Computed values

According to HLE17, SmSeO3Cl [Pnma] has a largest single-site spin moment (m_max) of 5.100 μB. According to SG4, orthorhombic Cu3AgIn3Sn [Pmm2, orthorhombic] has a theoretical band gap E_g of 0.00 eV. According to HSE, CaGe4O9 [C2] has an atomic volume of 12.1 Å3/atom. According to GAM, MnCo5Ga2 [I4/mmm] (remark: doubtful: it includes the strain energy of another functional's geometry) has a heat of formation of -0.21 eV/atom. According to HISS, Ca2Ru3O8 [C2/m] (remark: doubtful: the run may have ended in a false, metastable or unconverged electronic or spin state) has a largest single-site spin moment (m_max) of 0.675 μB. At the GGA-PBEsol level, tetragonal CaPdAgSi2(100) surface [I-4m2, tetragonal] (8.4 Å thick) (remark: doubtful) shows a near-Fermi-level density of states (DOS, window half-width ≈ 0.2 eV) of 0.504 states/eV per atom. At the r2SCAN+SOC level, tetragonal Ta2WTiC4(100) surface [I-4m2, tetragonal] (11.0 Å thick) (remark: doubtful: it includes the strain energy of another functional's geometry) shows a surface formation energy of 1.54 J m⁻². At the HSE level, cubic FeCoGaSi(110) surface [F-43m, cubic] (3.9 Å thick) shows a theoretical band gap E_g of 0.00 eV. At the r²SCAN level, monoclinic Ba2BiSbO6(010) surface [C2/m, monoclinic] (12.0 Å thick) shows a theoretical E_g (direct) of 2.137 eV. According to HSE, Si substituting for Au in δ-AuSn [P63/mmc] (1 in 16) has a near-Fermi-level density of states (DOS, window half-width ≈ 0.4 eV) of 0.315 states/eV per atom. At the r2SCAN+rVV10 level, Mn at the Zn position (Mn_Zn) in kesterite CZGeS (1 in every 5 substituted) shows a net spin magnetic moment per cell of 5 μB and a largest single-site spin moment (m_max) of 4.245 μB. According to r²SCAN, Ca substituting for Pd in L12 FePd3 [Pm-3m] (1 in 24) has a near-Fermi-level density of states (DOS, window half-width ≈ 0.4 eV) of 0.725 states/eV per atom, a spin polarisation in the vicinity of the Fermi level of -50.54 % and a largest single-site spin moment (m_max) of 3.603 μB. At the r2SCAN+rVV10 level, a neutral F vacancy defect (Vac_F) (site 4 of 4) in orthorhombic TlCdZrF7 [Cmcm, orthorhombic] (calculated in a cell of 40 atoms) (remark: doubtful: a label or description may not fit the structure that was computed) shows a theoretical largest gap near E_F of 3.463 eV and a theoretical occupied-unoccupied gap of 0.906 eV. According to r²SCAN, monoclinic FePSe [P2_1/c, monoclinic] (remark: doubtful: the gap is so narrow that the bands may be inverted) has an average electron effective mass of 1.76 m_e. At the r²SCAN level, Ga at the Ge position (Ga_Ge) (site 12 of 13) in triclinic SnGe13 [P1, triclinic] (1 in every 26 substituted) shows a cell parameter a of 4.050 Å, a length of lattice vector b of 9.095 Å, a c of 9.950 Å, an average of the 4 shortest interatomic distances from the doping site of 2.444 Å and a volume change per atom of -0.022 %. At the HSE level, the (001) surface of AuCu2 [I41/amd] (5.7 Å film) (remark: doubtful: it includes the strain energy of another functional's geometry) shows a surface formation energy of 1.07 J m⁻². According to r²SCAN, monoclinic Au6Sn2Bi(001) surface [C2/c, monoclinic] (14.0 Å thick) has a surface formation energy of 0.41 J m⁻². At the GGA-PBEsol level, rhombohedral Sc2GaAlO6 [R-3, rhombohedral] shows an elastic stiffness coefficient c33 of 211.8 GPa, an elastic stiffness coefficient c44 of 72.94 GPa, a highest Γ-point phonon frequency of the simulation cell of 689.2 cm-1, a polycrystalline Poisson's ratio ν (Hill average) of 0.275, a polycrystalline P-wave velocity of 7.772 km/s and a transverse wave speed c_T in a polycrystalline solid of 4.332 km/s. At the r2SCAN-L level, Sn at the Al position (Sn_Al) in cubic Co3Al3Si4 [Im-3m, cubic] (1 in every 12 substituted) shows a near-Fermi-level density of states (DOS, window half-width ≈ 0.4 eV) of 0.297 states/eV per atom. According to EAM (force field), hexagonal CoNi(11-20) surface [P-6m2, hexagonal] (4.9 Å thick) has a surface formation energy of 2.15 J m⁻². According to r2SCAN0, a neutral O interstitial (O_i) in monoclinic Ca2MnWO6 [P2_1/c, monoclinic] (calculated in a cell of 40 atoms) (remark: not the ground state) has a theoretical largest gap near E_F of 2.406 eV, a theoretical occupied-unoccupied gap of 2.406 eV, a net spin magnetic moment per cell of 18 μB and a largest single-site spin moment (m_max) of 4.455 μB. According to r²SCAN, the (11-20) surface of GaBNP [P3m1] (4.8 Å film) has an IP of 5.60 eV. At the HSE12s level, orthorhombic PtAu [Pmmn, orthorhombic] shows an atomic volume of 16.3 Å3/atom. According to v2-sregTM, monoclinic W3ReSe7Te [Pm, monoclinic] has a near-Fermi-level density of states (DOS, window half-width ≈ 0.4 eV) of 0.219 states/eV per atom. According to PET-OMat-S (machine-learned potential), tetragonal Pu2Rh2In(100) surface [P4/mbm, tetragonal] (3.7 Å thick) has a surface formation energy of 1.18 J m⁻². According to TM, the (0001) surface of CaMg3 [P63/mmc] (10.6 Å film) (remark: doubtful) has a near-Fermi-level density of states (DOS, window half-width ≈ 0.2 eV) of 0.617 states/eV per atom. At the r²SCAN level, HfNbS2Te2 [P2/m] shows a near-Fermi-level density of states (DOS, window half-width ≈ 0.2 eV) of 0.517 states/eV per atom. According to BEEF-vdW, orthorhombic CeAgSi2(001) surface [Cmcm, orthorhombic] (4.1 Å thick) (remark: doubtful) has an electron work function of 4.01 eV. At the rVV10 level, a two-dimensional crystal of rhombohedral ZrS2 (zirconium disulphide) [R-3m, rhombohedral] (2-layer-thick film) shows an IP of 6.58 eV. Experiment gives ZrS2 (P-3m1) an ionisation energy of 6.9 eV (single crystal, (001) face, photoemission threshold). According to GGA-PBEsol, tetragonal CaY4Rh5 [P4/mmm, tetragonal] (remark: without LO-TO splitting) has a highest Γ-point phonon frequency of 247 cm-1. According to HSE, Ga at the Fe position (Ga_Fe) (next to 9 Ni and 3 Pd) in monoclinic Fe3CoPd2Ni6 [Pm, monoclinic] (1 in every 6 substituted) has a near-Fermi-level density of states (DOS, window half-width ≈ 0.4 eV) of 0.228 states/eV per atom, a spin polarisation in the vicinity of the Fermi level of -16.49 %, a net spin magnetic moment per cell of 31.89 μB and a largest single-site spin moment (m_max) of 3.585 μB. At the LDA level, a sheet of Si2Se [Cmcm] (2 layers) shows a cleavage energy E_cl of 0.23 J m⁻².